Computed values

HSE predicts that AlMoTiV (F-43m) has a calculated band-gap energy of 0.00 eV. HSE predicts that CeF6Zn (R-3) has a calculated band-gap energy of 4.54 eV. r2SCAN+U predicts that BiCoO5Sn (C2/c) has a calculated band-gap energy of 1.48 eV. HSE predicts that KHC4O4Cl2 (P1) has a calculated band-gap energy of 4.43 eV. r²SCAN gives Cu8GaAl2 (C2/m) a calculated band-gap energy of 0.00 eV. r2SCAN+U gives FeHLi3O8P2 (P-1) a calculated band-gap energy of 3.65 eV. HSE gives CrPa(AsO4)2 (Cm) a calculated band-gap energy of 1.97 eV. HSE predicts that ZrAl4C4 (P-3m1) has a calculated band-gap energy of 0.00 eV. r²SCAN predicts that As2CeLiZn (P3m1) has a calculated band-gap energy of 0.49 eV. HSE predicts that CmTaO4 (P2/c) has a calculated band-gap energy of 5.25 eV. r²SCAN gives GaHfIrMg (F-43m) a calculated band-gap energy of 0.00 eV. r2SCAN+rVV10 gives Fr2TlInBr6 (Fm-3m) a calculated band-gap energy of 1.94 eV. r2SCAN+U+rVV10 predicts that Cl8CoTl5 (I-4m2) has a calculated band-gap energy of 0.59 eV. HSE gives K2SiO3 (potassium metasilicate) (P21/c) a calculated band-gap energy of 5.55 eV. HSE gives Cu2Pd9Te (P4/mmm) a calculated band-gap energy of 0.00 eV. HSE gives Ba2Sr2Y2Cu6O13 (Fmm2) a calculated band-gap energy of 2.13 eV. r²SCAN predicts that Al4LaMg (P6/mmm) has a calculated band-gap energy of 0.00 eV. HSE gives Ca3Th2PuN6 (C2/m) a calculated band-gap energy of 1.94 eV. r²SCAN gives NbCrGaC (P-6m2) a calculated band-gap energy of 0.00 eV. HSE predicts that Pt7Si2Sn (I4/mmm) has a calculated band-gap energy of 0.00 eV. GW (G0W0@r2SCAN) gives scheelite-type yttrium vanadate (I41/a) a calculated band-gap energy of 4.80 eV. Experiment gives YVO4 (I41/amd) a band gap of 3.5 eV. r2SCAN+rVV10 predicts that K5O6Rb7 (Amm2) has a calculated band-gap energy of 0.88 eV. GW (G0W0@r2SCAN) predicts that Ca3Si2O7 (Ima2) has a calculated band-gap energy of 7.75 eV. HSE predicts that Ba3YPt2O9 (P-3m1) has a calculated band-gap energy of 0.00 eV. HSE gives KBiP2S6 (P21) a calculated band-gap energy of 3.07 eV. In experiments on it, the band gap is 2.3 eV (powder, 295 K, UV-vis diffuse reflectance). r2SCAN+U gives Cl5InPu (P1) a calculated band-gap energy of 1.63 eV. HSE gives CoK3O2 (Pnma) a calculated band-gap energy of 2.92 eV. HSE predicts that RhSnTi (Cm) has a calculated band-gap energy of 0.73 eV. HSE predicts that Mn2CrO4 (P-1) has a calculated band-gap energy of 2.31 eV. r2SCAN+U predicts that B4CuLi6O10 (P1) has a calculated band-gap energy of 2.53 eV. r²SCAN gives PbSO3 (Pnma) a calculated band-gap energy of 4.22 eV. HSE gives BaSr4Fe5O15 (Cmmm) a calculated band-gap energy of 0.00 eV.